Calculated properties

- Ba₂PCl [R-3m]: HSE06@PBE calculated direct band gap 1.696 eV
- Ge₅SiN₈ [I-4], Siᵢ⁰ defect, 28 atoms/cell: HSE06@PBE calculated largest gap near E_F 2.073 eV, calculated highest occupied to lowest unoccupied eigenvalue gap 2.073 eV
- intermetallic Fe₄Co [I4/m]: EAM (force field) V/N 11.6 A^3/atom
- zinc selenide (ZnSe), (110)-oriented film, approximately 8 Å thick, with O on the outermost Se sites: PBE0@PBE calculated band-gap energy 2.21 eV
- In₃P₂Sb (11-20) [P3m1], t_film = 8.6 Å: DFT-LDA conduction band minimum below the vacuum level 4.02 eV
- GeP [C2/m], atomically thin sheet, number of layers: 2: optB86b-vdW E_vac − E_VBM 5.06 eV
- stishovite (SiO₂) [P4₂/mnm], (100) face, t_film = 6.4 Å: GGA-PBEsol E_vac − E_VBM 8.69 eV; vs experiment: SiO2 (amorphous): ionisation energy = 9.4 eV
- 2H-WSSe, atomically thin sheet, number of layers: 3: PBE0@PBE (remark: doubtful) E_vac − E_VBM 4.26 eV
- Pb₂SSe [R-3m], V_Se⁰ defect, 28 atoms/cell: revPBE calculated largest gap near E_F 0.419 eV, calculated highest occupied to lowest unoccupied eigenvalue gap 0.419 eV; vs experiment: undoped PbS0.5Se0.5 (alloy, Fm-3m): band gap = 0.33 eV (300 K)
- hafnium oxide (HfO₂), (100)-oriented film, roughly 8 angstroms thick: HSE06@PBE E_vac − E_VBM 8.40 eV
- zinc sulfide (ZnS), (10-10)-oriented film, approximately 13 Å thick, with O on the outermost S sites: GGA-PBE average nearest-neighbor distance ⟨d_NN⟩ 2.196 angstrom, thickness between the outermost atoms 9.974 angstrom, first-neighbor distance from a substitutional site to the film's host atoms 1.884 angstrom
- Al2GeSiO7 [Cm], (010) surface, 11.8 Å film: WC conduction band minimum below the vacuum level 4.08 eV
- SnSi3 [P3m1]: PET-OMAD-S (machine-learned potential) ΔE_f 0.13 eV per atom
- tantalum carbide (Ta₂C), (10-10)-oriented film, roughly 8 angstroms thick: GGA-PBE work function φ 3.73 eV
- In₃P₂As [I-4m2]: SevenNet-l3i5 (machine-learned potential) incompressibility 55 GPa
- PtNiGe2 [Pmn21]: SevenNet-0 (machine-learned potential) V/N 15.3 A^3/atom
- BaSrTe2O6 [Pm]: GGA-PBEsol crystal density 5.579 g/cm3, average nearest-neighbor distance ⟨d_NN⟩ 2.043 angstrom, unit-cell parameter b 5.878 angstrom, c 6.924 angstrom, β (conventional cell) 106.1 °, average distance from Ba to its 7 nearest neighbors 2.753 angstrom
- post-perovskite CaIrO₃, Bᵢ⁰ defect, 30-atom cell, μ_i = μ_i(pure element): r²SCAN (remark: doubtful: it includes the strain energy of another functional's geometry) ΔE_f -0.91 eV
- molybdenum chromium tungsten boride (Mo₂CrWB₁₆) [P-1]: MACE-MPA-0 (machine-learned potential) polycrystalline shear modulus in the Voigt-Reuss-Hill approximation 214.6 GPa, VRH-averaged elastic modulus E 513.3 GPa, ω_max(Γ) of the simulation cell 855.7 cm^-1, mixing enthalpy with respect to C2/m MoCrB₈ and C2/m MoWB₈ 2.735 meV per atom
- rutile (TiO₂), V_Ti⁰ defect, 24 atoms/cell: HSEsol calculated largest gap near E_F 1.533 eV, calculated highest occupied to lowest unoccupied eigenvalue gap 0.329 eV, net spin magnetisation per cell 4 μ_B, maximum local spin moment 0.782 μ_B; vs experiment: undoped TiO2 (rutile, P42/mnm): band gap = 3.05 eV (crystalline)
- intermetallic Ti₂AgCu (110) [P4mm], t_film = 6.7 Å: GGA-PBEsol mean density of states in a window of roughly ±0.2 eV centred on E_F 1.137 states/eV per atom
- intermetallic Au₂Cu₃Al₅ [C2/m]: GGA-PBE average distance from Au to its 11 nearest neighbors 2.736 angstrom
- gallium aluminum nitride (GaAl₆N₇) [R3m]: MACE-MPA-0 (machine-learned potential) ΔE_f -1.32 eV per atom
- intermetallic NbW₂Mo₂ (010) [Fmm2], t_film = 4.5 Å: GGA-PBEsol average nearest-neighbor distance ⟨d_NN⟩ 2.558 angstrom, film thickness (nucleus to nucleus) 2.404 angstrom, minimum interatomic distance 2.489 angstrom
- intermetallic TiPt₃, (111)-oriented film, approximately 9 Å thick, with Ni on the outermost Pt sites: GGA-PBEsol mean density of states in a window of roughly ±0.2 eV centred on E_F 0.683 states/eV per atom
- SnSi₅C₆ [P3m1], B_C defect (site 1 of 6), 1 out of 18: PBE0 (remark: doubtful) net spin magnetisation per cell 0.109 μ_B, maximum local spin moment 0.015 μ_B
- barium silicide (BaSi₂) [P6/mmm], (11-20) face, t_film = 8.2 Å: r²SCAN (remark: doubtful: it includes the strain energy of another functional's geometry) γ_surf 0.34 J/m^2
- CdZn₃S₃Se [Pm], Bi_Se defect, 1 in every 4, with +1% equibiaxial strain parallel to (001) in the ordered crystal's frame: PBEsol+D3(BJ) (remark: doubtful: the moment doesn't fit the electron count, so bands are partly filled on this k-mesh) net spin magnetisation per cell 0.852 μ_B, maximum local spin moment 0.387 μ_B
- cadmium chloride (CdCl₂) [P-4m2], atomically thin sheet, number of layers: 5: PBE+D3(BJ) effective mass of electrons 0.39 m_0
- tungsten molybdenum selenide (W₃MoSe₈) [P-6m2], V_Se⁰ defect (site 4 of 4), 36 atoms/cell: PBE+D3(BJ) average nearest-neighbor outward relaxation at the defect site -0.018 angstrom, maximum displacement of a host atom from its unrelaxed position 0.048 angstrom
- Bi2TeSe2 [C2/m], sheet, 2 layers: PBE+D3(BJ) E_vac − E_VBM 5.25 eV
- Pb₂SeTe [P-1], P_Se defect, 1 out of 8: r²SCAN (remark: doubtful: the cells may differ in a second way, such as a distortion that only some of them made, so their differences needn't come from the stated change) ΔE_sub 1.96 eV